Calculated properties

MgY2Sc (P4/mmm), (110) surface, 12.4 Å film by DFT-PBEsol => density of states within about 0.2 eV of the Fermi level 1.712 states/eV per atom
ZrNiCuAl (No. 187), Na-for-Zr substitution ($\mathrm{Na_{Zr}}$) (8-fold site), 1 out of 8 by DFT (r2SCAN) => lattice constant a 4.136 Å, lattice constant c 8.070 Å, mean distance from the doped site to its 8 nearest neighbours 2.753 Å, change in volume per atom 0.494 %
(010) MgMnZn$_6$ surface (No. 38), 4.1 Å thick film by DFT-PBEsol => surface energy 1.24 J/m²
UIrSi (Pnma), neutral He interstitial, 24-atom cell, from the pure elements by MACE-MPA-0 (machine-learned potential) => formation energy 0.61 eV
Sn$_2$LaBi$_3$Pb$_2$O$_{12}$ (No. 146) by hybrid DFT (HSE06) => calculated band gap 3.15 eV
NiSe (nickel selenide) (No. 164), two-dimensional crystal, 1L nanosheet by BEEF-vdW => cleavage energy 0.24 J/m²
Ni6AuAg3In2 (P3m1) by LAK (remark: doubtful: it includes the strain energy of another functional's geometry) => formation energy 0.20 eV per atom
(100) YRuZn$_2$ surface (No. 139), 4.0 Å thick film by DFT-PBEsol => calculated band gap 0.00 eV
(010) BaMgAl$_2$Si surface (No. 44), 9.2 Å thick film by DFT (r2SCAN) => surface energy 0.91 J/m²
cubic perovskite BaFeO$_3$, Cu-for-Fe substitution ($\mathrm{Cu_{Fe}}$), 1 out of 7 by hybrid DFT (HSE06) (remark: doubtful) => net spin moment of the cell 21 μB
V$_6$MoFe (No. 200), neutral vanadium-on-Mo antisite defect, simulation box of 32 atoms by DFT (r2SCAN) => mean outward shift of the defect site's first shell of neighbours -0.026 Å, largest shift of a host atom 0.030 Å
orthorhombic bismuth ferrite by r2SCAN+rVV10 (remark: not the ground state) => largest spin moment on one atom 4.071 μB [measured: BiFeO3 (R3c): ordered moment 3.9 μB (for Fe, give or take 0.2, including the spin that spreads onto neighbouring oxygen, at 5 K, by inelastic neutron scattering, on a single crystal)]